First-principles data

## IrPO2F6 (Cmmm)
MS1 results
largest spin moment on one atom: 1.271 μB

## La2VNiO6 (R-3), -0.5% biaxial strain parallel to (0001)
r2SCAN results
remark: not the ground state
largest spin moment on one atom: 1.618 μB
energy relative to the unstrained cell: 0.751 meV/atom
mean in-plane stress, positive in tension: -1.747 GPa

## Pb2FeNbO6 (Fm-3m)
HSE06 results
remark: not the ground state
largest spin moment on one atom: 4.243 μB
experiment: PbFe0.5Nb0.5O3 (alloy, rhombohedral perovskite, R3): ordered moment 0.8 μB (polycrystal, for Fe, 77 K, neutron diffraction)

## InFeGaF6 (C2), spins parallel
HSE06 results
largest spin moment on one atom: 3.493 μB

## Rb3MnO4 (I-42m), at 2 GPa
r2SCAN results
largest spin moment on one atom: 1.689 μB

## Cr2CdC (Cm), spins up-up-down
rVV10 results
remark: doubtful
largest spin moment on one atom: 0.060 μB

## Mg2CoO3 (Immm)
HSE06 results
remark: not the ground state; doubtful: a reported test of magnetic order or of stability may not show what is said of it
largest spin moment on one atom: 2.669 μB

## LiSc2OsO6 (P2_1/c), +1% biaxial strain parallel to (001)
HSE06 results
largest spin moment on one atom: 2.201 μB

## Mg2MoInO6 (R3), biaxially strained by +2% in the (0001) plane, cell otherwise fixed
HSE06 results
largest spin moment on one atom: 0.876 μB
energy relative to the unstrained cell: 10.46 meV/atom
mean in-plane stress, positive in tension: 7.911 GPa

## ordered Sr0.5Ca0.5Ni2F6 (C2/m), -1% biaxial strain parallel to (001)
HSE06 results
largest spin moment on one atom: 1.790 μB
energy relative to the unstrained cell: 1.122 meV/atom
mean in-plane stress, positive in tension: -1.068 GPa

## Tl2MnSnTe4 (I-42m), +1% biaxial strain parallel to (001)
r2SCAN results
largest spin moment on one atom: 4.372 μB
energy relative to the unstrained cell: 0.769 meV/atom
mean in-plane stress, positive in tension: 0.413 GPa

## wolframite NiWO4, -1% biaxial strain parallel to (010)
PBEsol results
largest spin moment on one atom: 1.501 μB
median energy of the optical transitions: 3.676 eV
energy relative to the unstrained cell: 2.086 meV/atom
mean in-plane stress, positive in tension: -2.939 GPa
experiment: NiWO4 (P2/c): ordered moment 2.25 μB (for Ni, by neutron diffraction, on a single crystal)

## Bi2Mo2O7 (Fd-3m)
PBEsol results
largest spin moment on one atom: 1.598 μB

## Ba2CoZnO2S2 (P3m1), +2.4% biaxial strain parallel to (0001)
HSE06 results
largest spin moment on one atom: 2.316 μB

## FeNiHf2O6 (R3)
PBEsol results
largest spin moment on one atom: 3.662 μB

## Na2OsCl6 (R-3), -0.5% biaxial strain parallel to (0001)
HSE06 results
largest spin moment on one atom: 1.622 μB

## MnS6F2 (C2/m), spins antiparallel between neighbouring (001) planes
r2SCAN+rVV10 results
largest spin moment on one atom: 4.542 μB
energy relative to the ferromagnetic start: -9.16 meV per Mn atom

## EuAgTeF (P4/nmm), +3% uniaxial deformation along [110]
HSE06 results
largest spin moment on one atom: 6.724 μB

## RhFe7 (Fm-3m)
PBEsol results
remark: doubtful: a reported test of magnetic order or of stability may not show what is said of it
largest spin moment on one atom: 1.856 μB

## LaFeSnN (P4/nmm), spins antiparallel between neighbouring (110) planes
HSE06 results
largest spin moment on one atom: 2.933 μB

## perovskite KNiF3, +0.75% biaxial strain parallel to (001)
TPSS results
largest spin moment on one atom: 1.611 μB
experiment: unstrained KNiF3 (perovskite, Pm-3m): ordered moment 1.9 μB (for Ni, neutron diffraction)

## CoCrRhSe4 (Cm), parallel spins
LDA results
largest spin moment on one atom: 2.405 μB

## CsFeO6I (P312), at 5 GPa
SCAN results
largest spin moment on one atom: 1.647 μB

## ZrV3O8 (Cm)
r2SCAN results
largest spin moment on one atom: 1.204 μB